- lanthanum iron aluminum oxide (LaFeAl2O6) (space group P4/mmm, tetragonal): MACE-MPA-0 (machine-learned potential) volume 10.6 Å³ per atom
- CuZn (space group R-3m): LDA volume 12.1 Å³ per atom [expt.: CuZn (Pm-3m): volume 12.77 Å³/atom (diffraction)]
- Fe2MnNi intermetallic (space group P2/m, monoclinic): LDA (remark: doubtful) volume 9.9 Å³ per atom
- Ti4Ni4GeSi3 (space group Pm), at 8 GPa: MACE-MPA-0 (machine-learned potential) volume 12.9 Å³ per atom
- GeSc2Se2Te2 (space group R-3m, rhombohedral): LDA volume 27.0 Å³ per atom
- HgSeSnTe (space group Pmn2_1, orthorhombic): rev-vdW-DF2 volume 29.5 Å³ per atom
- cadmium zinc sulfide (CdZnS2) (space group P3m1, trigonal): PBE volume 22.9 Å³ per atom
- D023 zirconium trialuminide, 8 GPa: PET-OMat-S (machine-learned potential) volume 16.3 Å³ per atom [expt.: ZrAl3 (I4/mmm) at ambient pressure: volume 17.26 Å³/atom (diffraction)]
- Sn2ZrTiO6 (space group P4mm): LAK volume 14.3 Å³ per atom
- magnesium lead aluminum oxide (MgPbAl4O8) (space group F-43m, cubic): PBEsol volume 10.7 Å³ per atom
- TaW2 intermetallic (space group Fmmm, orthorhombic), -1.2% equibiaxial strain in (001): PBE volume 16.5 Å³ per atom
- magnesium zinc chloride (MgZnCl4) (space group P2/m, monoclinic): PET-OMat-S+D3(BJ) (machine-learned potential) volume 21.7 Å³ per atom
- potassium vanadium niobium oxide (K2VNbO6) (space group Fm-3m, cubic): r2SCAN volume 11.8 Å³ per atom
- ellisite (AsS3Tl3): PBE volume 29.2 Å³ per atom [expt.: volume 26.41 Å³/atom (diffraction)]
- GeSi2Sn (space group R3m, rhombohedral): SevenNet-0 (machine-learned potential) volume 24.4 Å³ per atom
- zirconium nickel silicide (ZrNiSi2) (space group Pmn2_1, orthorhombic): MACE-MPA-0 (machine-learned potential) volume 14.3 Å³ per atom